formula & space group & case & functional & remark & result & experimental value \\
\hline
VMgNaO4 & Cmcm & - & SCAN & - & m_e* 5.55 m₀ & - \\
Cu2ZnSnSe3S & Cm & - & DFT (PBEsol) & - & V/N 22 Å³/atom & - \\
Zr4Rh4BiSb3 & P-43m & - & optB88-vdW & - & m_e* 1.70 m₀ & - \\
Cd2Sc & P6/mmm & - & BEEF-vdW & - & θ_D from the mean sound velocity 253.1 K & - \\
PtCuCaSi2 & I-4m2 & biaxial ε_∥ = -1.2%, (001) plane & rVV10 & - & density of states within about 0.2 eV of the Fermi energy 0.473 states/eV per atom; total energy per atom referenced to zero strain 2.280 meV/atom; average in-plane stress (tensile positive) -1.725 GPa & - \\
OsCs2O2F4 & C2/m & - & OFR2 & - & V/N 18 Å³/atom & - \\
Sb2Te2Se & P2_1/m & - & DFT-LDA & - & V/N 30 Å³/atom & Sb2Te2Se (R-3m): volume = 30.32 Å³/atom (302 K, diffraction) \\
RhTa & P4/mmm & - & PET-OMAD-S (machine-learned potential) & - & E_f -0.5 eV per atom & - \\
PtIrScMg & P4mm & - & WC+SOC & - & density of states within about 0.2 eV of the Fermi energy 0.262 states/eV per atom & - \\
TiGeO4 & Cmmm & - & HSE06 hybrid DFT & - & computed bandgap energy 3.0 eV & - \\
In2AgCa & Cmcm & - & PET-OMat-S (machine-learned potential) & - & E_f -0.4 eV per atom & - \\
CdTlNaTe2 & C2/m & - & HSE06 hybrid DFT & - & computed minimum direct band gap 1.712 eV & - \\
β-mercuric sulfide & F-43m & biaxial ε_∥ = +2%, (001) plane & WC & - & V/N 25 Å³/atom & unstrained HgS (F-43m): volume = 25.05 Å³/atom (diffraction) \\
K2NaI3 & P-3m1 & - & PET-OMat-S (machine-learned potential) & - & K_0 12 GPa & - \\
Hg2Cd3S5 & R3m & - & r2SCAN meta-GGA & - & E_f -0.6 eV per atom & - \\
SnGeSi4 & P3m1 & external pressure of 4 GPa & DFT (PBEsol) & - & V/N 22 Å³/atom & - \\
Ga3InSb3As & Pm & - & MACE-MPA-0+D3(BJ) (machine-learned potential) & - & Hill-averaged shear modulus G_H 26.02 GPa; isotropic Young's modulus in the Voigt–Reuss–Hill (VRH) scheme 67.39 GPa; highest zone-center phonon frequency of the computed cell 241.9 cm⁻¹; energy relative to the composition-weighted average of InGa3Sb4 and InGa3As4 in their Pm forms -4.264 meV/atom; Poisson's ratio ν_H in the Hill approximation 0.295; Vickers hardness H_V from an empirical formula 3.928 GPa & - \\
VGaCo2 & P4/mmm & - & SevenNet-l3i5 (machine-learned potential) & - & V/N 12 Å³/atom & VGaCo2 (Fm-3m): volume = 12.08 Å³/atom (diffraction) \\
K2HfI6 & R-3 & - & PET-OMat-S+D3(BJ) (machine-learned potential) & - & V/N 40 Å³/atom & - \\
Al3Rh2Nb & P4/mmm & - & DFT-LDA & - & density of states within about 0.4 eV of the Fermi energy 0.375 states/eV per atom & - \\
Hf4C2AsTe & P-6m2 & - & SevenNet-l3i5 (machine-learned potential) & without LO-TO splitting & highest-frequency Γ mode without LO–TO splitting 560 cm⁻¹ & - \\
ZnRuCa2O6 & I4/m & - & PBEsol+SOC & - & density of states within about 0.2 eV of the Fermi energy 0.373 states/eV per atom; maximum local spin moment 1.255 μB; maximum on-site orbital magnetic moment (absolute value) 0.034 μB & - \\
hafnium tungstate (HfW2O8) & P-3m1 & biaxial ε_∥ = +1.6%, (0001) plane & r2SCAN+D3(BJ) & doubtful: it relaxed to a cell whose proportions differ from the given one's by over 8% & wavenumber of the lowest-lying optical phonon at the Brillouin zone centre (negative if imaginary) 48.03 cm⁻¹ & - \\
CuAuCa2 & Fm-3m & - & AM05 & - & V/N 22 Å³/atom & - \\
LiMgPdSn-type CoFeCrGe & - & - & DFT (PBEsol) & - & net magnetization 0.8 μ_B/atom & saturation moment per atom = 0.75 μB (polycrystal, 5 K, M(H) in a PPMS) \\
NiNb5 & P4/mmm & - & DFT (PBEsol) & - & V/N 16 Å³/atom & NiNb5 (Fd-3m): volume = 16.44 Å³/atom (diffraction) \\
WZr4HfN6 & P3m1 & - & HSE06 hybrid DFT & - & density of states within about 0.4 eV of the Fermi energy 0.250 states/eV per atom & - \\
AlNaSe2 & R3m & - & r2SCAN meta-GGA & - & V/N 21 Å³/atom & AlNaSe2 (C2/c): volume = 24.88 Å³/atom (diffraction) \\
TiHfSe3S & C2 & - & DFT-LDA & doubtful: it includes the strain energy of another functional's geometry & energy relative to the composition-weighted average of HfTiS4 and HfTiSe4 in their C2/c forms 4.802 meV/atom & - \\
IrSr2 & Fm-3m & - & HSE06 hybrid DFT & doubtful: the average over energy may be far from the value at the Fermi level itself, and can even change the other way & density of states within about 0.2 eV of the Fermi energy 0.767 states/eV per atom & - \\
cubic STO & - & +2.25% shear, axes [110] and [001] & HSE06+BSE & - & RI at 589 nm (incl. excitons) 2.524 & unstrained SrTiO3 (cubic perovskite, Pm-3m): refractive index = 2.38 (single crystal, n0) \\
Zn2Be3O5 & R3m & - & r2SCAN meta-GGA & - & wavenumber of the lowest-lying optical phonon at the Brillouin zone centre (negative if imaginary) 61.14 cm⁻¹; average ε_∞ 3.528; mean long-wavelength refractive index 1.878; optical birefringence (extraordinary minus ordinary) 0.017 & - \\